Simulation summary

Ru₃TaSc₃ (R3m) by DFT-r2SCAN => enthalpy of formation -0.47 eV/atom
TaBO4 (I41/amd) by DFT-r2SCAN => enthalpy of formation -2.93 eV/atom
Bi₂LaO₄Cl (P4/mmm) by r²SCAN+rVV10 => enthalpy of formation -2.24 eV/atom
CZSiS (Pmn2₁) by DFT-r2SCAN => enthalpy of formation -0.68 eV/atom
Ir₂PbO₆ (P3̄1m) by DFT-r2SCAN => enthalpy of formation -0.92 eV/atom
CdPb₂I₆ (P3̄1m) by HSE06+D3 => enthalpy of formation -0.66 eV/atom
NaCl-type tin monoarsenide by DFT-r2SCAN => enthalpy of formation -0.05 eV/atom
GaInAg₂O₄ (P3̄m1) by DFT-r2SCAN => enthalpy of formation -1.28 eV/atom
VTaO₅ (Pnma) by r²SCAN+rVV10 => enthalpy of formation -2.83 eV/atom
RhTaP (Pnma) by DFT-PBEsol => enthalpy of formation -0.89 eV/atom
Sc₄Ba₃O₉ (R3̄m) by r²SCAN+rVV10 => enthalpy of formation -3.59 eV/atom
NaCl-type strontium monotelluride by DFT-r2SCAN => enthalpy of formation -2.04 eV/atom
SbTeO₃Cl (Pnma) by r²SCAN+rVV10 => enthalpy of formation -1.26 eV/atom
K2MgSnTe4 (I-42m) by DFT-HSE06 => enthalpy of formation -0.87 eV/atom
aluminium monosulfide (R3̄m) by HSE06+D3 => enthalpy of formation -0.96 eV/atom
Rb2W3O9(TeO3) (P31c) by r²SCAN+rVV10 => enthalpy of formation -2.20 eV/atom
D03 GaFe₃ (Fm3̄m) by OFR2 => enthalpy of formation -0.07 eV/atom
LaY2Mg2 (I4/mmm) by DFT-r2SCAN => enthalpy of formation -0.08 eV/atom
VZn₂BiO₆ (P1̄) by r²SCAN+rVV10 => enthalpy of formation -1.96 eV/atom
Ti₃N (P6₃/mmc) by DFT-r2SCAN => enthalpy of formation -1.02 eV/atom
CrB-type niobium monoboride (Cmcm) by DFT-r2SCAN => enthalpy of formation -0.85 eV/atom
GaZn₂CuS₄ (I4̄) by DFT-r2SCAN => enthalpy of formation -0.84 eV/atom
lithium metatitanate (C2/m) by DFT-r2SCAN => enthalpy of formation -2.87 eV/atom [observed: Li2TiO3 (C2/c): formation enthalpy = -1671 kJ/mol (298.15 K, National Bureau of Standards selected value)]
Ga₃Hf₃C (Fd3̄m) by DFT-r2SCAN => enthalpy of formation -0.58 eV/atom
V₂SrO₅ (Pmmn) by DFT-r2SCAN => enthalpy of formation -2.91 eV/atom
Mo₇Nb (P4/mmm) by DFT-r2SCAN => enthalpy of formation -0.05 eV/atom
VAg₆F₁₂ (R3̄) by DFT-r2SCAN => enthalpy of formation -1.77 eV/atom
CuK₂P (Cmcm) by r²SCAN+rVV10 => enthalpy of formation -0.43 eV/atom
kesterite-type ZnAg₂GeS₄ by DFT-r2SCAN => enthalpy of formation -0.49 eV/atom [observed: ZnAg2GeS4 (phase not stated): formation enthalpy = -449.2 kJ/mol, or -0.582 eV/atom (298 K)]
Co3S8 (R-3) by DFT-r2SCAN => enthalpy of formation -0.36 eV/atom
dibarium germanate (Pnma) by r²SCAN0 => enthalpy of formation -2.74 eV/atom
HfK₃S₃ (C2/m) by r²SCAN+rVV10 => enthalpy of formation -1.50 eV/atom